{"compound": "ordered Sn₀.₅Ge₀.₅Te", "space_group": "No. 8", "method": "r2SCAN", "cell volume per atom [Å^3/atom]": 31}
{"compound": "ordered CaTa₁.₅Nb₀.₅Ru₃", "space_group": "No. 107", "method": "r2SCAN", "cell volume per atom [Å^3/atom]": 17}
{"compound": "scandium sesquisulfide", "space_group": "No. 70", "method": "r2SCAN+rVV10", "cell volume per atom [Å^3/atom]": 21}
{"compound": "ordered CuBr₀.₅Cl₁.₅", "space_group": "No. 6", "method": "r2SCAN+D3(BJ)", "cell volume per atom [Å^3/atom]": 22}
{"compound": "NbRuC", "space_group": "No. 129", "method": "r2SCAN", "cell volume per atom [Å^3/atom]": 12}
{"compound": "NbW₃CoNi₃Ge₄", "space_group": "No. 6", "method": "r2SCAN+rVV10", "cell volume per atom [Å^3/atom]": 13}
{"compound": "ordered GeSe₀.₅Te₀.₅", "space_group": "No. 26", "method": "rev-vdW-DF2", "cell volume per atom [Å^3/atom]": 26}
{"compound": "Pd3Au3Ag3In4Sn2", "space_group": "R3", "method": "r2SCAN", "cell volume per atom [Å^3/atom]": 20}
{"compound": "VMoNi₁₂In₂", "space_group": "No. 139", "method": "PBEsol", "cell volume per atom [Å^3/atom]": 12}
{"compound": "FeCo₄", "space_group": "No. 166", "method": "PBEsol", "cell volume per atom [Å^3/atom]": 11}
{"compound": "RbAlS2", "space_group": "C2/c", "method": "PET-MAD-S 1.6+D3(BJ) (machine-learned potential)", "cell volume per atom [Å^3/atom]": 28}
{"compound": "Ag₂CuIn", "space_group": "No. 12", "method": "PBEsol", "cell volume per atom [Å^3/atom]": 16}
{"compound": "RhCoZnAl", "space_group": "No. 216", "method": "SevenNet-l3i5 (machine-learned potential)", "cell volume per atom [Å^3/atom]": 13}
{"compound": "Ca₈Bi₃AsO₂", "space_group": "No. 38", "method": "SevenNet-l3i5+D3(BJ) (machine-learned potential)", "cell volume per atom [Å^3/atom]": 25}
{"compound": "ZrTiMo2C4", "space_group": "C2/m", "method": "SevenNet-l3i5 (machine-learned potential)", "cell volume per atom [Å^3/atom]": 11}
{"compound": "Li₁₀CuAgO₈", "space_group": "No. 12", "method": "SevenNet-l3i5+D3(BJ) (machine-learned potential)", "cell volume per atom [Å^3/atom]": 10}
{"compound": "CaRuB", "space_group": "P4/nmm", "method": "r2SCAN+SOC", "cell volume per atom [Å^3/atom]": 21}
{"compound": "Zn₅CdS₂SeTe₃", "space_group": "No. 8", "method": "OFR2", "cell volume per atom [Å^3/atom]": 25}
{"compound": "D1a WNi₄", "measured": "volume = 11.67 Å³/atom (diffraction)", "method": "MACE-MPA-0 (machine-learned potential)", "cell volume per atom [Å^3/atom]": 12}
{"compound": "ordered Ga₀.₇₅Al₀.₂₅P₀.₅Sb₀.₁₂₅As₀.₃₇₅", "space_group": "No. 8", "method": "PBEsol", "cell volume per atom [Å^3/atom]": 22}
{"compound": "Pb₂CdO₂I₂", "space_group": "No. 12", "method": "rVV10", "cell volume per atom [Å^3/atom]": 26}
{"compound": "rutile-type silicon dioxide", "measured": "volume = 7.76 Å³/atom (diffraction)", "method": "LDA", "cell volume per atom [Å^3/atom]": 8}
{"compound": "ordered CuAlSTe₀.₇₅Se₀.₂₅", "space_group": "No. 6", "method": "PET-MAD-S 1.6 (machine-learned potential)", "cell volume per atom [Å^3/atom]": 22}
{"compound": "Zr3Ti3Ir2", "space_group": "R32", "method": "r2SCAN", "cell volume per atom [Å^3/atom]": 18}
{"compound": "RhCu₂", "space_group": "No. 164", "method": "r2SCAN", "cell volume per atom [Å^3/atom]": 12}
{"compound": "calcium metasilicate", "space_group": "No. 63", "measured": "CaSiO3 (P-1): volume = 13.36 Å³/atom (diffraction)", "method": "HSE06", "cell volume per atom [Å^3/atom]": 9}
{"compound": "CsRbAgP", "space_group": "No. 40", "method": "HSE06", "cell volume per atom [Å^3/atom]": 34}
{"compound": "TaMo₄Se₁₀", "space_group": "No. 1", "method": "rVV10", "cell volume per atom [Å^3/atom]": 21}
{"compound": "2H-tungsten telluride", "method": "r2SCAN+rVV10", "cell volume per atom [Å^3/atom]": 26}
{"compound": "VN", "space_group": "I41md", "measured": "VN (Fm-3m): volume = 8.82 Å³/atom (293 K, diffraction)", "method": "r2SCAN", "cell volume per atom [Å^3/atom]": 8}
{"compound": "CuTaNbSb₃", "space_group": "No. 24", "method": "r2SCAN", "cell volume per atom [Å^3/atom]": 20}
{"compound": "BaZn₂Sb₂", "space_group": "No. 62", "method": "PBEsol", "cell volume per atom [Å^3/atom]": 27}